1. B2 RuAl [Pm3̄m], -0.75% biaxial strain parallel to (111): AM05 atomic volume 13.0 A^3/atom; vs lab value: unstrained RuAl (Pm-3m): volume = 13.39 Å³/atom (diffraction)
2. orthorhombic Ti₂NbN₃ [Immm], [100] axis strained uniaxially by -1.5%: PET-OMat-S (machine-learned potential) atomic volume 10.0 A^3/atom
3. cubic LaIn₃ [Pm3̄m]: PW91 atomic volume 27.6 A^3/atom
4. orthorhombic Bi₂Se₃ [Pnma]: PBE+D3(BJ) atomic volume 27.4 A^3/atom; vs lab value: volume = 28.11 Å³/atom (diffraction)